First-principles data

We ran HSE06 hybrid DFT on orthorhombic PrAuAs2 (space group Cmce) (remark: 4f levels left out) and found that its calculated band gap Eg is 0.00 eV.
We ran HSE06 hybrid DFT on KZnBi (space group P63/mmc) and found that its calculated band gap Eg is 0.00 eV.
When tetragonal LaSF (space group P4/nmm) is calculated with HSE06 hybrid DFT, the calculated band gap Eg is 2.41 eV. In the lab, it shows a band gap of 2.8 eV (optical absorption edge).
We ran r2SCAN+rVV10 on cubic CsMgAs (space group P213) and found that its calculated band gap Eg is 1.34 eV.
When Mg4ReN5 (space group I4) is calculated with HSE06 hybrid DFT, the calculated band gap Eg is 2.19 eV.
We ran HSE06 hybrid DFT on CsCdAuS2 (space group Cmme) and found that its calculated band gap Eg is 3.12 eV. In the lab, CsCdAuS2 (orthorhombic) shows a band gap of 3.06 eV.
We ran r2SCAN+rVV10 on Ra4AcSbPo4 (space group I4/mmm) and found that its calculated band gap Eg is 0.82 eV.
We ran r2SCAN+U on rhombohedral Cs2Mn2V2O9 (space group R-3m) and found that its calculated band gap Eg is 2.16 eV.
We ran DD-r2SCANH with spin-orbit coupling on stillwellite-type LaSiBO5 (space group P31) and found that its calculated band gap Eg is 8.90 eV.
When tetragonal NaPdPS4 (space group I4/mcm) is calculated with HSE06 hybrid DFT, the calculated band gap Eg is 2.18 eV.
When monoclinic CsTaCl6 (space group C2/c) is calculated with DD-r2SCANH with spin-orbit coupling, the calculated band gap Eg is 5.31 eV.
When triclinic LiMgBeH5 (space group P-1) is calculated with HSE06 hybrid DFT, the calculated band gap Eg is 5.06 eV.